Calculated properties

DFT (PBEsol) gives the (110) surface plane of RbAuC2 (P4/mmm) (9.5 Å slab) an E_vac − E_VBM of 4.7 eV.
HSE06+D3 gives a sheet of YHBrI (P63mc) (1-layer slab) a cleaving energy of 0.2 J m⁻².
hybrid DFT (HSE06) predicts that ZnTeO3 (Pnma) has a volume per atom of 12 Å³/atom. Experimentally, ZnTeO3 (Pbca) has a volume of 14.46 Å³/atom (diffraction).
rVV10 gives the (010) surface plane of Cs2BaCd2O4 (C2/m) (5.9 Å slab) an electron affinity of 2.2 eV.
hybrid DFT (HSE06) predicts that Ni substituting for In (site 1 of 3) in In7Te10 (R32) (1 in 14) (remark: doubtful: it includes the strain energy of another functional's geometry) has an energy of substitution of 1.5 eV.
MACE-MPA-0 (machine-learned potential) gives the (11-20) surface plane of ordered Ba0.5Sr0.5ZnSi0.5Sn0.5 (P3m1) (6.7 Å slab) a surface formation energy of 0.7 J m⁻².
r2SCAN+D3(BJ) gives S_i (q = 0) in ordered CdS0.6Se0.4 (C2) (30 atoms per supercell) a calculated maximum gap around the Fermi energy of 1.093 eV and a calculated electronic gap between occupied and empty levels of 1.093 eV.
hybrid DFT (HSE06) predicts that the (101) surface of MgIn2Se4 (I-42m) (10.3 Å film) has an average nearest-neighbor distance ⟨dNN⟩ of 2.524 Å, a z_max − z_min of the slab's atomic positions of 9.416 Å and a minimum interatomic distance of 2.450 Å.
hybrid DFT (HSE06) gives N substituting for O (6-fold site) in Ca6PtO8 (Fm-3m) (1 in 32) (remark: doubtful) a calculated maximum gap around the Fermi energy of 1.739 eV and a calculated electronic gap between occupied and empty levels of 1.739 eV.
hybrid DFT (HSE06) predicts that V_Sc (q = 0) (next to 6 S) in Sc4SbS3 (P63/mmc) (48 atoms per supercell) has a density of states within about 0.4 eV of the Fermi energy of 0.380 states/eV per atom.
hybrid DFT (HSE06) predicts that Y4Zn3Ga (R-3m) (remark: doubtful: it includes the strain energy of another functional's geometry) has a formation energy from the elements of -0.5 eV per atom.
DFT (PBEsol) predicts that BaMgAu2Ga (I-4m2) has a bulk elastic modulus of 61 GPa.
DFT (PBEsol) predicts that a neutral Zr vacancy (next to 12 Zr) in MgZr3 (P4/mmm) (36-atom cell) has a density of states within about 0.4 eV of the Fermi energy of 1.029 states/eV per atom.
optPBE-vdW predicts that Hf_Nb (site 2 of 2) in beta-BiNbO4 (substituted fraction x = 1/4) (remark: doubtful: it includes the strain energy of another functional's geometry) has an energy of substitution of -0.2 eV.
hybrid DFT (HSE06) predicts that the (100) surface plane of ordered Ba0.5Sr0.5Au2 (Immm) (7.1 Å slab) has an electron work function of 3.2 eV.
HSE03+SOC predicts that the (100) surface plane of Ca2CdBi2 (Cmc21) (7.1 Å slab) has a calculated bandgap of 0.2 eV.